Within MACE-MPA-0 (machine-learned potential), HfTa2NbN4 [P3m1] (P3m1 order with 10% unlike pairs) is found to have an elastic constant C44 of 150.7 GPa, a highest zone-centre vibration of the computed cell of 630.2 cm⁻¹ and an energy relative to the P3m1 order with 20% unlike pairs of 0.307 meV/atom. Within PET-OMAD-S (machine-learned potential), B$_3$AsSb$_2$ [P3m1] is found to have an elastic constant C44 of 70.75 GPa, a Poisson's ratio (Hill average) of 0.215, a Vickers hardness (empirical estimate) of 12.02 GPa, a longitudinal speed of sound in a polycrystal of 6.084 km/s, a transverse speed of sound in a polycrystal of 3.665 km/s and an elastic Debye temperature of 475.0 K. Within PET-OMat-S (machine-learned potential), Co$_3$NiSn$_4$ [R3] is found to have an elastic constant C44 of 42.42 GPa. Within PET-OMat-S (machine-learned potential), PbGeSTe [R3m] is found to have an elastic constant C44 of 16.71 GPa, a Poisson's ratio (Hill average) of 0.271, a longitudinal speed of sound in a polycrystal of 2.825 km/s, a transverse speed of sound in a polycrystal of 1.584 km/s and an elastic Debye temperature of 172.4 K. niobium monoarsenide (NbAs) [I4$_1$md] was studied in optB88-vdW, where its elastic constant C44 equals 73.98 GPa, its Poisson's ratio (Hill average) equals 0.284, its longitudinal speed of sound in a polycrystal equals 6.011 km/s, its transverse speed of sound in a polycrystal equals 3.304 km/s and its elastic Debye temperature equals 418.1 K. Experimentally, NbAs (I41md) has a Debye temperature of 450 K (Weyl semimetal phase, single crystal, calorimetric, thermal relaxation calorimetry). Within PET-OMAD-S (machine-learned potential), Sn$_2$GeSi [R3m] is found to have an elastic constant C44 of 22.05 GPa, a Poisson's ratio (Hill average) of 0.295, a Vickers hardness (empirical estimate) of 3.814 GPa, a longitudinal speed of sound in a polycrystal of 4.135 km/s, a transverse speed of sound in a polycrystal of 2.231 km/s and an elastic Debye temperature of 245.1 K. ThPt$_5$ [P6/mmm] was studied in PET-OMat-S (machine-learned potential), where its elastic constant C44 equals 75.13 GPa, its Poisson's ratio (Hill average) equals 0.328, its longitudinal speed of sound in a polycrystal equals 4.061 km/s, its transverse speed of sound in a polycrystal equals 2.056 km/s and its elastic Debye temperature equals 258.3 K. LiMgAlF$_6$ [P$\bar{3}$1c] was studied in SevenNet-0 (machine-learned potential), where its elastic constant C44 equals 58.35 GPa, its Poisson's ratio (Hill average) equals 0.246, its longitudinal speed of sound in a polycrystal equals 6.832 km/s, its transverse speed of sound in a polycrystal equals 3.967 km/s and its elastic Debye temperature equals 603.2 K. wurtzite indium monophosphide was studied in PET-OMat-S+D3(BJ) (machine-learned potential), where its elastic constant C44 equals 26.34 GPa, its Poisson's ratio (Hill average) equals 0.290, its Vickers hardness (empirical estimate) equals 4.694 GPa, its longitudinal speed of sound in a polycrystal equals 4.709 km/s, its transverse speed of sound in a polycrystal equals 2.562 km/s and its elastic Debye temperature equals 288.9 K. As measured, InP (F-43m) has a microindentation hardness of 4.3 GPa (300 K) and a transverse speed of sound of 3.08 km/s. As measured, InP (zincblende, F-43m) has a Poisson's ratio of 0.369 (single crystal, 300 K, stress and transverse strain within {111} plane, from measured elastic constants, ultrasonic wave velocities), a longitudinal speed of sound of 5.13 km/s (300 K) and a Debye temperature of 321 K (300 K). platinum (Pt) [Fm$\bar{3}$m] was studied in GGA-PBE, where its elastic constant C44 equals 65.57 GPa, its Poisson's ratio (Hill average) equals 0.396, its longitudinal speed of sound in a polycrystal equals 3.951 km/s, its transverse speed of sound in a polycrystal equals 1.640 km/s and its elastic Debye temperature equals 221.0 K. In the lab, it shows a C44 of 76.5 GPa (single crystal, 300 K), a Poisson's ratio of 0.39 (298 K), a longitudinal speed of sound of 4075 m/s, or 4.075 km/s (fcc), a transverse speed of sound of 1.67 km/s (polycrystal, 293 K) and a Debye temperature of 230 K (fcc). Within PET-OMat-S (machine-learned potential), TiCoNiSi$_6$ [P3m1] is found to have an elastic constant C44 of 87.31 GPa. Within PET-MAD-S 1.6 (machine-learned potential), Cs$_2$FBr [P4/mmm] is found to have an elastic constant C44 of 4.45 GPa. Pd$_3$Ta [I4/mmm] (on the lattice of Pd3Cu) was studied in MACE-MPA-0 (machine-learned potential), where its elastic constant C44 equals 168.6 GPa, its Poisson's ratio (Hill average) equals 0.332, its longitudinal speed of sound in a polycrystal equals 5.782 km/s, its transverse speed of sound in a polycrystal equals 2.898 km/s and its elastic Debye temperature equals 395.0 K. Within PET-OMat-S+D3(BJ) (machine-learned potential), In3Ga2AlSb6 [P3m1] is found to have an elastic constant C44 of 17.00 GPa, a Poisson's ratio (Hill average) of 0.302, a Vickers hardness (empirical estimate) of 3.041 GPa, a longitudinal speed of sound in a polycrystal of 3.639 km/s, a transverse speed of sound in a polycrystal of 1.936 km/s and an elastic Debye temperature of 202.9 K. fluorite-type cobalt disilicide was studied in r²SCAN, where its elastic constant C44 equals 101.3 GPa, its Poisson's ratio (Hill average) equals 0.325, its longitudinal speed of sound in a polycrystal equals 7.691 km/s, its transverse speed of sound in a polycrystal equals 3.917 km/s and its elastic Debye temperature equals 562.9 K. In experiments on it, the C44 is 84 GPa (single crystal, 298 K, ultrasonic) and the Debye temperature is 520 K (calorimetric, low-temperature specific heat). Within PET-OMat-S (machine-learned potential), Ga$_7$P$_3$Sb$_4$ [R3m] is found to have an elastic constant C44 of 28.69 GPa, a Poisson's ratio (Hill average) of 0.250, a Vickers hardness (empirical estimate) of 4.793 GPa, a longitudinal speed of sound in a polycrystal of 4.417 km/s, a transverse speed of sound in a polycrystal of 2.551 km/s and an elastic Debye temperature of 284.7 K.